Relaxed structures from a DFT study of interstitial As in LaAlO3 (R-3c)

They can include metastable forms and reference structures, such as a clean host or a free molecule. Learned potentials proposed many of the starting structures, and made any amorphous part.

A periodic cell (Al16AsLa16O48, charge -3), relaxed in r2SCAN with forces of up to 0.22 eV/Å left:
81
Lattice="-5.3688 3.0997 8.7405 -5.3688 -3.0997 -8.7405 0 -6.1993 8.7405" pbc="T T T"
La -5.341 -3.015 -5.502
Al -5.37 -6.128 -4.428
O -6.858 -2.476 -3.465
O -4.2 -2.176 -3.494
O -5.311 -4.639 -3.345
Al -5.547 -2.959 -2.372
O -5.61 -1.318 -1.358
O -6.889 -3.693 -1.317
La -5.219 -6.182 -1.231
As -3.883 -3.65 -1.089
La -8.049 -1.565 -1.117
La -2.518 -1.345 -1.128
Al -7.838 -4.701 0.085
O -5.924 -4.999 0.457
O -3.955 -0.929 0.913
O -9.357 -0.829 1.029
O -1.296 -0.726 1.044
O -5.298 -7.722 1.11
O -6.67 -0.759 1.056
O -3.719 -5.554 1.237
O -7.908 -3.14 1.16
La -5.343 -2.959 1.164
O -2.33 -3.23 1.334
O -7.426 -5.864 1.666
Al -5.448 -6.079 2.026
Al -2.608 -1.561 2.167
Al -8.004 -1.518 2.164
O -2.828 0.103 3.107
O -5.414 -4.562 3.161
O -8.071 0.063 3.2
O -3.886 -6.822 3.3
La -2.661 -4.685 3.267
La -8.051 -4.585 3.34
O -9.318 -2.318 3.26
O -3.976 -2.297 3.259
O -6.638 -2.157 3.325
O -1.289 -2.088 3.348
La -5.338 0.036 3.287
O -6.471 -7.063 3.458
Al -8.033 -7.701 4.314
Al -5.316 -3.069 4.348
La -5.312 -6.154 5.368
O -9.368 -3.936 5.405
O -6.674 -3.864 5.392
O -3.984 -3.924 5.394
O -1.318 -3.824 5.414
La -8.006 -1.575 5.404
O -4.114 0.849 5.358
O -2.546 -6.2 5.509
O -5.269 -1.573 5.503
La -2.662 -1.516 5.484
O -6.794 0.643 5.488
O -7.94 -6.226 5.556
Al -2.613 -4.586 6.533
Al -7.947 -4.638 6.581
Al -5.334 0.008 6.564
O -5.379 1.654 7.549
O -3.941 -5.383 7.638
O -1.238 -5.302 7.627
O -7.951 -3.084 7.569
O -2.647 -3.031 7.608
O -3.943 -0.589 7.622
O -9.309 -5.385 7.667
La -5.276 -3.05 7.652
O -6.616 -5.211 7.75
O -6.432 -0.866 7.811
Al -5.345 -6.177 8.678
Al -10.668 -6.137 8.719
Al -7.801 -1.659 8.897
O -4.213 -2.186 9.653
La -2.683 -4.73 9.787
La -8.027 -4.618 9.848
O -6.627 -2.607 9.829
La -5.249 0.004 9.792
O -5.166 -4.764 9.966
Al -5.279 -3.092 10.922
O -5.433 -1.456 11.94
O -6.568 -3.914 12.112
O -3.957 -3.668 12.096
Al -8.042 -4.63 13.1
La -5.303 -3.045 14.18

A periodic cell (Al16AsLa16O48, charge -1), relaxed in r2SCAN with forces of up to 0.32 eV/Å left:
81
Lattice="-5.3688 3.0997 8.7405 -5.3688 -3.0997 -8.7405 0 -6.1993 8.7405" pbc="T T T"
La -5.673 -3.122 -5.497
O -5.24 -4.503 -3.424
O -6.769 -2.316 -3.268
O -4.057 -1.935 -2.977
Al -5.389 -3.046 -2.199
O -6.676 -4.071 -1.22
La -5.395 -6.205 -1.079
O -4.016 -3.846 -1.114
La -8.099 -1.535 -1.095
O -5.566 -1.617 -0.982
La -2.676 -1.501 -1.021
Al -2.683 -4.627 0.012
Al -10.728 -0.013 0.005
Al -5.414 -0.016 0.017
O -8.041 -3.104 0.798
La -5.33 -3.143 0.985
O -2.639 -3.042 1.021
O -9.458 -0.976 0.959
O -5.29 -7.738 1.057
O -6.726 -5.453 1.131
O -4.051 -5.35 1.1
O -4.084 -0.771 1.128
O -6.766 -0.738 1.087
O -1.436 -0.646 1.119
Al -7.95 -1.85 2.059
Al -5.336 -6.227 2.219
Al -2.756 -1.566 2.18
O -6.582 -3.058 2.822
O -9.334 -2.548 3.13
O -6.723 -7.081 3.231
O -4.005 -2.459 3.238
O -1.337 -2.298 3.226
O -3.96 -6.95 3.266
La -8.067 -4.728 3.264
La -2.682 -4.639 3.261
As -8.386 0.194 3.27
La -5.349 0.152 3.266
O -2.828 -0.052 3.357
O -5.216 -4.876 3.517
O -7.192 -1.134 3.591
Al -5.388 -3.151 4.305
Al -10.716 -3.052 4.34
Al -2.635 -7.46 4.615
O -5.342 -1.469 5.332
O -8.021 -6.125 5.394
O -2.628 -5.934 5.443
O -6.778 -3.739 5.445
La -2.768 -1.547 5.449
La -5.386 -6.168 5.508
O -9.459 -3.835 5.525
O -1.371 -3.645 5.533
O -4.089 0.931 5.484
O -4.087 -3.763 5.601
La -8.128 -1.541 5.613
O -6.756 0.919 5.612
Al -8.06 -4.616 6.523
Al -5.405 0.032 6.528
Al -2.697 -4.568 6.598
O -4.028 -0.82 7.522
O -9.359 -5.482 7.619
O -6.688 -5.366 7.603
O -1.298 -5.372 7.634
La -5.383 -3.064 7.619
O -6.685 -0.867 7.627
O -4.015 -5.513 7.665
O -8.11 -3.092 7.667
O -5.476 1.52 7.698
O -2.759 -3.173 7.781
Al -2.69 -1.58 8.69
La -8.044 -4.576 9.684
O -5.383 -4.6 9.819
La -2.728 -4.625 9.826
O -4.087 -2.225 9.832
La -5.348 0.026 9.814
O -6.764 -2.314 9.875
Al -5.387 -3.033 10.948
O -3.98 -3.852 11.95
O -5.405 -1.528 12.085
O -6.595 -3.724 12.174
Al -2.717 -4.62 13.126
La -5.353 -3.022 14.221

A periodic cell (Al16AsLa16O48, charge +1), relaxed in r2SCAN with forces of up to 0.65 eV/Å left:
81
Lattice="-5.3688 3.0997 8.7405 -5.3688 -3.0997 -8.7405 0 -6.1993 8.7405" pbc="T T T"
La -5.375 -3.104 -5.457
Al -8.033 -1.577 -4.378
O -5.316 -4.591 -3.352
O -4.071 -2.18 -3.278
O -6.784 -2.378 -3.224
Al -5.403 -3.118 -2.237
La -2.192 -1.268 -1.494
O -3.947 -3.949 -1.237
La -5.36 -6.176 -1.077
O -6.646 -4.015 -1.065
La -8.052 -1.561 -1.09
O -5.556 -1.542 -1.106
As -4.02 -2.322 -0.008
O -5.293 -7.69 1.02
O -8.132 -3.052 1.036
O -4.129 -5.287 1.106
O -2.497 -3.111 1.103
O -6.802 -0.663 1.111
O -1.407 -0.638 1.061
O -6.867 -5.535 1.19
O -9.486 -0.775 1.185
O -4.107 -0.704 1.233
La -5.869 -3.389 1.494
Al -5.37 -6.269 2.207
Al -8.131 -1.502 2.211
Al -2.651 -1.534 2.234
O -3.953 -6.934 3.201
La -2.703 -4.635 3.247
O -1.271 -2.276 3.223
O -6.628 -7.149 3.283
O -3.984 -2.473 3.271
O -9.36 -2.445 3.291
O -6.739 -2.259 3.34
O -2.739 -0.061 3.349
O -8.161 -0.032 3.333
La -5.378 -0.02 3.283
La -8.162 -4.696 3.356
O -5.489 -4.747 3.42
Al -0.02 -3.075 4.375
Al -5.364 -3.104 4.451
O -2.567 -6.106 5.319
O -7.989 -6.147 5.388
O -5.262 -1.52 5.404
O -6.686 0.706 5.398
O -4.062 0.893 5.448
La -5.354 -6.22 5.491
O -9.47 -3.914 5.528
O -4.102 -3.919 5.536
O -6.783 -3.735 5.507
O -1.425 -3.703 5.454
La -8.043 -1.531 5.457
La -2.682 -1.546 5.452
Al -2.685 -4.583 6.531
Al -5.293 -0.05 6.525
Al -8.035 -4.64 6.581
O -1.19 -5.319 7.547
O -3.926 -5.564 7.631
O -6.631 -5.373 7.588
La -5.372 -3.104 7.648
O -6.62 -0.891 7.628
O -3.938 -0.776 7.552
O -9.284 -5.546 7.66
O -8.115 -3.16 7.734
O -2.76 -3.162 7.717
O -5.292 1.498 7.703
Al -5.401 -6.143 8.736
Al -8.022 -1.609 8.743
Al -2.75 -1.596 8.708
Al -10.673 -6.155 8.768
O -5.308 -4.592 9.743
La -2.695 -4.676 9.817
La -8.05 -4.648 9.828
O -4.139 -2.205 9.817
La -5.368 0.008 9.83
O -6.79 -2.378 9.89
Al -5.386 -3.112 10.897
O -6.639 -4.016 11.971
O -3.954 -3.838 11.951
O -5.436 -1.606 12.091
Al -8.059 -4.647 13.027
La -5.262 -3.059 14.124

A periodic cell (Al16AsLa16O48, charge +3), relaxed in r2SCAN with forces of up to 0.50 eV/Å left:
81
Lattice="-5.3688 3.0997 8.7405 -5.3688 -3.0997 -8.7405 0 -6.1993 8.7405" pbc="T T T"
La -5.411 -3.111 -5.447
O -6.604 -2.308 -3.35
O -5.352 -4.704 -3.205
O -3.954 -2.414 -3.231
Al -5.369 -3.088 -2.164
La -5.455 -6.175 -1.129
O -6.806 -3.838 -1.136
La -8.087 -1.559 -1.092
La -2.721 -1.553 -1.058
O -5.45 -1.524 -1.085
O -4.128 -3.826 -0.98
Al -2.71 -4.595 -0.022
Al -0.071 -0.038 -0.018
O -6.682 -5.507 0.957
O -9.448 -0.924 0.972
O -4.027 -5.431 1.135
La -5.364 -3.128 1.113
O -2.657 -3.123 1.114
O -1.366 -0.818 1.066
O -6.855 -0.625 1.081
O -5.362 -7.813 1.182
O -7.937 -3.16 1.187
O -4.091 -0.801 1.153
Al -2.62 -1.609 2.15
Al -5.434 -6.181 2.214
Al -8.136 -1.626 2.164
As -6.523 0.621 2.451
O -8.216 0.174 3.032
O -6.827 -6.896 3.229
O -5.528 -4.587 3.185
La -8.079 -4.672 3.289
La -2.725 -4.645 3.282
O -3.934 -2.496 3.309
O -9.403 -2.287 3.296
O -1.317 -2.316 3.31
O -2.518 0.006 3.259
O -6.686 -2.139 3.364
O -4.162 -6.872 3.456
La -4.692 -0.409 3.849
Al -7.992 -7.703 4.403
Al -2.78 -7.711 4.449
Al -5.402 -3.209 4.401
O -6.625 0.673 5.252
O -4.054 -4.069 5.396
O -9.401 -3.947 5.371
O -6.745 -3.889 5.445
O -8.045 -6.227 5.491
La -5.427 -6.201 5.491
O -1.348 -3.899 5.483
La -8.052 -1.563 5.467
O -2.572 -6.274 5.552
La -2.494 -1.664 5.589
O -5.25 -1.704 5.672
O -3.867 0.724 5.661
Al -8.085 -4.653 6.486
Al -2.714 -4.684 6.575
Al -5.406 0.002 6.662
O -5.519 1.618 7.538
O -9.487 -5.396 7.599
O -6.768 -5.365 7.649
O -8.172 -3.042 7.562
O -2.792 -3.039 7.56
O -6.833 -0.71 7.574
O -4.067 -5.4 7.703
La -5.381 -3.103 7.653
O -1.407 -5.326 7.756
O -4.143 -0.697 7.867
Al -5.386 -6.209 8.686
Al -2.716 -1.557 8.769
La -8.381 -4.458 9.509
O -6.674 -2.305 9.704
La -2.674 -4.664 9.85
La -5.421 -0.005 9.85
O -5.576 -4.663 9.854
O -3.975 -2.437 9.89
Al -5.375 -3.038 10.906
O -6.928 -3.868 11.811
O -5.45 -1.567 11.99
O -4.165 -3.97 12.115
Al -5.362 -0.028 13.104
La -5.367 -3.126 14.212

A periodic cell (Al16AsLa16O48, charge +5), relaxed in r2SCAN with forces of up to 0.37 eV/Å left:
81
Lattice="-5.3688 3.0997 8.7405 -5.3688 -3.0997 -8.7405 0 -6.1993 8.7405" pbc="T T T"
La -5.594 -3.085 -5.454
O -5.273 -4.602 -3.349
O -6.698 -2.301 -3.266
O -4.064 -2.113 -3.078
Al -5.397 -3.053 -2.148
O -6.72 -3.978 -1.18
La -5.432 -6.2 -1.093
La -8.069 -1.568 -1.144
O -4.06 -3.81 -1.043
La -2.709 -1.531 -1.039
O -5.612 -1.541 -0.891
Al -2.706 -4.667 -0.012
Al -8.036 -4.635 0.009
O -9.44 -1.017 0.855
O -6.696 -5.531 1.003
O -2.566 -3.163 1.049
O -7.752 -3.106 1.089
La -5.315 -3.149 1.061
O -3.987 -0.842 1.075
O -1.329 -0.796 1.082
O -5.27 -7.802 1.159
O -4.039 -5.365 1.156
O -6.842 -0.421 1.51
Al -8.347 -1.763 2.038
Al -2.589 -1.679 2.095
Al -5.396 -6.15 2.214
O -9.469 -2.619 3.114
O -5.619 -4.459 3.221
O -4.003 -2.362 3.205
O -8.725 -0.057 3.227
O -6.725 -6.946 3.266
La -8.075 -4.699 3.279
La -2.712 -4.598 3.274
O -1.359 -2.352 3.289
As -7.075 -0.011 3.261
La -4.6 0.005 3.288
O -2.542 0.003 3.282
O -4.089 -6.721 3.432
O -6.866 -1.806 3.46
Al -5.304 -3.071 4.439
Al -7.958 -7.615 4.46
Al -2.95 -7.538 4.519
O -6.871 0.411 5.014
O -4.004 -4.006 5.378
O -9.414 -3.939 5.398
O -2.389 -6.189 5.469
O -7.932 -6.135 5.502
La -5.439 -6.106 5.534
O -6.711 -3.73 5.526
O -5.087 -1.552 5.467
O -3.985 0.846 5.484
O -1.333 -3.77 5.553
La -8.232 -1.678 5.639
La -2.584 -1.63 5.562
Al -2.67 -4.663 6.551
Al -8.073 -4.634 6.559
Al -5.305 -0.08 6.555
O -5.631 1.538 7.431
O -4.022 -5.543 7.543
O -6.728 -0.881 7.523
O -9.431 -5.491 7.59
O -8.239 -3.102 7.643
O -2.851 -3.098 7.648
O -1.354 -5.322 7.735
La -5.349 -3.1 7.651
O -6.727 -5.322 7.764
O -4.017 -0.655 7.755
Al -5.311 -6.121 8.75
Al -5.4 3.048 8.698
La -8.234 -4.526 9.642
La -2.587 -4.574 9.731
O -5.086 -4.639 9.829
O -6.716 -2.469 9.763
La -5.447 -0.1 9.76
O -3.999 -2.187 9.924
Al -5.304 -3.123 10.85
O -6.889 -4.412 11.819
O -4.005 -3.837 12.09
O -5.636 -1.757 12.078
Al -5.404 -0.057 13.078
La -5.312 -3.05 14.235

A periodic cell (Al16AsLa16O48, charge -2, atomic moments summing to 0.7 μB), relaxed in r2SCAN with forces of up to 0.15 eV/Å left:
81
Lattice="-5.3688 3.0997 8.7405 -5.3688 -3.0997 -8.7405 0 -6.1993 8.7405" pbc="T T T"
La -5.334 -3.004 -5.508
O -6.774 -2.443 -3.534
O -4.1 -2.26 -3.38
O -5.315 -4.661 -3.333
Al -5.557 -2.964 -2.372
O -6.974 -3.652 -1.371
O -5.607 -1.317 -1.356
La -5.281 -6.335 -1.282
La -8.062 -1.536 -1.107
La -2.564 -1.405 -1.114
As -4.056 -3.744 -0.932
Al -7.888 -4.638 0.011
O -5.631 -4.821 0.297
O -3.951 -0.936 0.904
O -9.361 -0.822 1.021
O -5.269 -7.702 1.075
O -7.909 -3.11 1.148
O -6.675 -0.728 1.092
O -1.292 -0.717 1.074
O -3.613 -5.598 1.335
O -2.318 -3.221 1.33
La -5.396 -2.846 1.301
O -7.185 -5.728 1.455
Al -5.353 -6.075 2.039
Al -8.042 -1.503 2.186
Al -2.604 -1.546 2.17
O -2.841 0.107 3.11
O -5.395 -4.546 3.167
O -9.346 -2.318 3.243
O -8.1 0.073 3.202
La -2.65 -4.662 3.298
La -8.023 -4.617 3.284
O -3.995 -2.265 3.279
La -5.35 0.059 3.318
O -6.568 -7.01 3.361
O -3.991 -6.868 3.372
O -6.682 -2.156 3.374
O -1.312 -2.103 3.37
Al -8.026 -7.704 4.312
Al -10.728 -3.04 4.304
Al -2.683 -7.734 4.369
Al -5.327 -3.07 4.387
La -5.33 -6.17 5.364
O -9.355 -3.944 5.382
O -6.662 -3.883 5.409
O -3.979 -3.927 5.395
O -1.302 -3.881 5.415
La -2.656 -1.519 5.446
O -6.744 0.661 5.44
O -4.054 0.824 5.404
O -7.927 -6.234 5.542
O -2.566 -6.222 5.521
La -8.039 -1.556 5.455
O -5.26 -1.58 5.528
Al -2.638 -4.614 6.538
Al -7.95 -4.644 6.561
Al -5.342 0.003 6.57
O -9.341 -5.423 7.62
O -3.963 -5.365 7.645
O -1.283 -5.349 7.646
O -7.976 -3.1 7.571
O -2.625 -3.024 7.583
O -5.404 1.629 7.564
La -5.27 -3.05 7.653
O -6.566 -0.814 7.724
O -4.021 -0.646 7.704
O -6.641 -5.227 7.763
Al -10.687 -6.162 8.726
Al -5.337 -6.165 8.681
Al -7.791 -1.669 8.906
O -6.54 -2.576 9.744
O -4.107 -2.243 9.725
La -2.668 -4.667 9.817
La -8.002 -4.634 9.831
La -5.264 -0.009 9.797
O -5.162 -4.765 9.974
Al -5.279 -3.09 10.915
O -5.428 -1.462 11.926
O -6.62 -3.881 12.064
O -3.951 -3.677 12.08
La -5.324 -3.085 14.179

A periodic cell (Al16AsLa16O48, atomic moments summing to 0.7 μB), relaxed in r2SCAN with forces of up to 0.34 eV/Å left:
81
Lattice="-5.3688 3.0997 8.7405 -5.3688 -3.0997 -8.7405 0 -6.1993 8.7405" pbc="T T T"
Al -5.355 -3.096 -8.708
La -5.747 -3.126 -5.464
O -5.251 -4.504 -3.439
O -6.777 -2.305 -3.253
O -4.037 -1.978 -3.04
Al -5.383 -3.058 -2.205
O -6.674 -4.059 -1.21
La -5.396 -6.2 -1.081
O -4.013 -3.86 -1.128
La -8.083 -1.533 -1.099
O -5.514 -1.616 -1.001
La -2.666 -1.508 -1.026
Al -2.674 -4.616 -0.001
Al -5.405 -0.021 0.006
O -8.069 -3.096 0.786
La -5.317 -3.159 0.984
O -2.648 -3.038 1.004
O -5.295 -7.722 1.073
O -6.717 -5.427 1.145
O -4.032 -5.356 1.104
O -9.443 -0.906 1.087
O -6.761 -0.759 1.072
O -4.079 -0.766 1.13
O -1.437 -0.649 1.124
Al -7.923 -1.888 2.062
Al -5.333 -6.224 2.223
Al -2.755 -1.581 2.172
O -6.596 -2.973 2.848
O -6.735 -7.076 3.241
O -9.31 -2.581 3.152
O -4.002 -2.463 3.236
O -1.326 -2.317 3.21
La -5.31 0.121 3.237
As -8.455 0.234 3.167
O -3.962 -6.927 3.323
La -8.05 -4.742 3.271
La -2.688 -4.619 3.259
O -2.826 -0.067 3.37
O -5.245 -4.854 3.498
O -7.282 -1.019 3.58
Al -10.717 -3.068 4.349
Al -5.394 -3.141 4.309
Al -2.638 -7.43 4.622
O -5.378 -1.458 5.296
O -8.042 -6.127 5.398
O -2.618 -5.915 5.439
O -6.781 -3.756 5.439
La -5.39 -6.168 5.496
O -9.469 -3.844 5.547
O -1.377 -3.638 5.54
La -2.769 -1.556 5.467
O -4.1 0.927 5.49
O -4.094 -3.754 5.602
La -8.132 -1.574 5.603
O -6.772 0.931 5.599
Al -8.059 -4.624 6.52
Al -5.406 0.025 6.524
Al -2.694 -4.564 6.602
O -4.03 -0.859 7.504
O -9.343 -5.488 7.646
O -6.683 -5.383 7.59
O -1.286 -5.387 7.627
La -5.377 -3.058 7.612
O -6.683 -0.856 7.616
O -4.007 -5.519 7.654
O -8.086 -3.091 7.661
O -5.415 1.503 7.745
O -2.74 -3.18 7.794
Al -2.689 -1.582 8.694
La -8 -4.531 9.648
O -5.38 -4.596 9.793
La -2.724 -4.623 9.815
O -4.08 -2.229 9.85
La -5.343 0.014 9.824
O -6.749 -2.295 9.874
Al -5.388 -3.052 10.95
O -3.992 -3.867 11.953
O -6.631 -3.804 12.136
O -5.425 -1.572 12.118
Al -2.735 -4.616 13.139
La -5.35 -3.025 14.239

A periodic cell (Al16AsLa16O48, charge +2, atomic moments summing to 0.8 μB), relaxed in r2SCAN with forces of up to 0.26 eV/Å left:
81
Lattice="-5.3688 3.0997 8.7405 -5.3688 -3.0997 -8.7405 0 -6.1993 8.7405" pbc="T T T"
La -5.41 -3.107 -5.461
Al -2.76 -1.527 -4.294
O -6.608 -2.348 -3.379
O -5.327 -4.713 -3.19
O -3.956 -2.401 -3.213
Al -5.369 -3.085 -2.168
La -5.474 -6.164 -1.131
O -6.811 -3.835 -1.141
La -8.078 -1.552 -1.076
La -2.72 -1.555 -1.071
O -5.454 -1.503 -1.146
O -4.127 -3.8 -0.957
Al -5.367 -0.02 -0.056
Al -2.705 -4.594 -0.02
Al -0.078 -0.045 -0.019
O -6.683 -5.497 0.962
O -9.399 -0.879 0.958
O -4.043 -5.396 1.148
La -5.388 -3.11 1.112
O -2.613 -3.149 1.142
O -6.744 -0.832 1.06
O -4.02 -0.84 1.064
O -1.319 -0.849 1.1
O -5.404 -7.806 1.177
O -7.971 -3.175 1.199
Al -5.45 -6.175 2.224
Al -8.123 -1.628 2.18
Al -2.625 -1.607 2.155
As -6.635 0.697 2.316
O -6.826 -6.894 3.241
O -5.526 -4.594 3.205
O -2.582 0.021 3.235
O -8.263 0.077 3.164
La -8.083 -4.66 3.287
La -2.716 -4.646 3.286
O -3.983 -2.456 3.27
O -9.449 -2.295 3.26
O -4.149 -6.889 3.433
O -1.359 -2.298 3.369
O -6.734 -2.205 3.408
La -4.799 -0.357 3.769
Al -7.999 -7.709 4.409
Al -5.396 -3.196 4.408
O -9.364 -3.953 5.335
O -6.625 0.677 5.292
O -4.012 -4.031 5.368
O -8.006 -6.248 5.537
La -5.398 -6.203 5.486
O -6.697 -3.912 5.501
O -1.315 -3.913 5.514
La -8.052 -1.55 5.451
O -2.592 -6.281 5.562
O -5.241 -1.685 5.642
La -2.547 -1.646 5.559
O -3.879 0.708 5.628
Al -8.08 -4.655 6.499
Al -2.715 -4.689 6.568
Al -5.398 -0.007 6.65
O -8.202 -3.023 7.545
O -5.503 1.609 7.545
O -9.528 -5.383 7.568
O -4.092 -5.408 7.631
O -2.796 -3.047 7.57
O -6.824 -0.724 7.576
O -6.8 -5.359 7.729
La -5.4 -3.118 7.67
O -1.442 -5.355 7.778
O -4.138 -0.707 7.853
Al -2.719 -1.551 8.772
La -8.467 -4.425 9.493
O -6.675 -2.357 9.696
O -5.32 -4.649 9.83
La -2.694 -4.666 9.854
O -3.964 -2.394 9.908
La -5.399 -0.009 9.852
Al -5.359 -3.042 10.918
O -6.87 -3.775 11.936
O -5.457 -1.528 11.96
O -4.135 -3.901 12.157
Al -5.366 -0.027 13.105
La -5.39 -3.125 14.194

A periodic cell (Al16AsLa16O48, charge +4, atomic moments summing to 0.9 μB), relaxed in r2SCAN with forces of up to 0.18 eV/Å left:
81
Lattice="-5.3688 3.0997 8.7405 -5.3688 -3.0997 -8.7405 0 -6.1993 8.7405" pbc="T T T"
La -5.436 -3.108 -5.446
O -6.61 -2.321 -3.358
O -5.337 -4.704 -3.206
O -3.96 -2.414 -3.21
Al -5.374 -3.091 -2.161
La -5.474 -6.163 -1.146
O -6.806 -3.843 -1.143
La -8.094 -1.577 -1.11
O -5.481 -1.522 -1.079
O -4.126 -3.816 -0.966
La -2.711 -1.558 -1.048
Al -5.362 -0.022 -0.059
Al -2.701 -4.598 -0.026
Al -0.065 -0.045 -0.022
O -6.672 -5.503 0.962
O -9.393 -0.899 0.95
O -4.022 -5.422 1.144
La -5.364 -3.162 1.102
O -2.627 -3.142 1.127
O -4.059 -0.82 1.113
O -1.329 -0.841 1.084
O -5.368 -7.812 1.18
O -7.934 -3.16 1.174
O -6.792 -0.63 1.177
Al -2.617 -1.612 2.149
Al -5.43 -6.184 2.224
Al -8.143 -1.66 2.172
As -6.626 0.681 2.417
O -8.201 0.161 3.06
O -6.824 -6.898 3.236
O -5.517 -4.591 3.199
La -8.065 -4.674 3.289
La -2.73 -4.622 3.296
O -3.961 -2.464 3.293
O -9.436 -2.276 3.273
O -1.344 -2.308 3.34
O -2.557 0.009 3.252
O -6.723 -2.164 3.384
O -4.148 -6.883 3.458
La -4.749 -0.375 3.766
Al -8 -7.705 4.404
Al -5.401 -3.195 4.402
Al -2.801 -7.702 4.495
O -6.629 0.681 5.223
O -9.376 -3.948 5.339
O -4.034 -4.042 5.391
O -8.027 -6.24 5.519
La -5.424 -6.196 5.492
O -6.715 -3.9 5.481
O -1.33 -3.908 5.496
La -8.067 -1.573 5.474
O -2.579 -6.268 5.565
O -5.233 -1.679 5.627
La -2.515 -1.656 5.57
O -3.876 0.696 5.616
Al -8.083 -4.653 6.486
Al -2.711 -4.681 6.579
Al -5.398 -0.005 6.634
O -5.504 1.609 7.528
O -9.51 -5.38 7.578
La -5.377 -3.091 7.634
O -8.194 -3.035 7.551
O -2.783 -3.044 7.564
O -6.825 -0.72 7.558
O -6.787 -5.36 7.721
O -4.087 -5.372 7.704
O -1.422 -5.347 7.771
O -4.138 -0.71 7.847
Al -2.709 -1.56 8.762
La -8.436 -4.435 9.461
O -6.66 -2.357 9.685
La -2.636 -4.658 9.844
La -5.413 -0.004 9.839
O -3.964 -2.446 9.881
O -5.534 -4.718 9.954
Al -5.344 -3.014 10.911
O -6.915 -3.884 11.827
O -5.472 -1.554 11.974
O -4.165 -3.93 12.138
Al -5.367 -0.026 13.102
La -5.371 -3.103 14.225

A periodic cell (Al16AsLa16O48, charge +5), relaxed in r2SCAN with forces of up to 0.32 eV/Å left:
81
Lattice="-5.3688 3.0997 8.7405 -5.3688 -3.0997 -8.7405 0 -6.1993 8.7405" pbc="T T T"
La -5.368 -3.069 -5.458
O -6.692 -2.617 -3.315
O -4.04 -2.325 -3.309
O -5.075 -5.014 -3.079
Al -5.316 -3.145 -2.129
O -5.473 -1.49 -1.161
O -6.614 -3.955 -1.001
O -3.915 -3.693 -1.039
La -7.992 -1.713 -0.979
La -2.704 -1.487 -0.985
La -5.54 -6.265 -0.923
Al -2.715 -4.615 0.025
Al -5.349 -0.042 0.047
Al -0.017 -0.072 0.076
O -4.105 -5.426 1.029
O -1.462 -0.753 1.024
O -6.815 -0.733 1.022
O -6.793 -5.588 1.124
La -5.363 -3.139 1.129
O -4.12 -0.965 1.12
O -5.318 -7.832 1.155
O -7.987 -3.177 1.222
O -2.584 -3.183 1.215
O -9.518 -0.987 1.285
Al -5.389 -6.234 2.21
Al -2.684 -1.57 2.208
Al -8.007 -1.585 2.254
La -8.042 -4.81 3.15
La -2.789 -4.685 3.243
La -5.27 0.012 3.227
O -2.792 0.038 3.202
O -4.014 -6.893 3.279
O -5.472 -4.624 3.259
O -6.579 -2.156 3.306
O -1.243 -2.083 3.276
O -8.083 0.03 3.292
O -6.671 -7.035 3.377
O -3.913 -2.397 3.387
O -9.208 -2.609 3.686
Al -0.303 -3.185 4.232
Al -2.734 -7.668 4.332
Al -5.353 -3.079 4.342
Al -2.664 1.462 4.391
O -7.218 -3.778 5.341
O -1.561 -3.843 5.336
Al -8.998 -2.976 5.446
La -5.285 -6.281 5.474
O -2.702 -6.234 5.51
La -2.726 -1.564 5.487
La -7.664 -0.988 5.499
O -6.642 0.845 5.49
O -4 0.775 5.482
O -9.599 -4.536 5.599
O -4.279 -4.015 5.552
O -5.303 -1.564 5.553
O -7.811 -6.355 5.711
Al -2.736 -4.67 6.56
As -8.039 -4.879 6.666
Al -5.216 0.033 6.653
O -8.406 -3.076 7.269
O -1.233 -5.363 7.61
O -6.601 -5.13 7.636
O -2.741 -3.099 7.617
La -5.269 -3.047 7.707
O -6.627 -0.79 7.697
O -3.93 -0.722 7.712
O -5.34 1.564 7.674
O -3.954 -5.496 7.759
O -9.134 -5.577 7.873
Al -2.678 -1.589 8.78
O -6.819 -2.548 9.682
O -4.091 -2.337 9.813
La -5.399 -0.024 9.818
O -5.292 -4.741 9.931
La -2.712 -4.713 9.858
La -8.037 -4.689 9.962
Al -5.41 -3.122 10.917
O -5.564 -1.504 11.875
O -6.716 -3.891 12.038
O -3.999 -3.762 12.118
La -5.531 -3.275 14.186
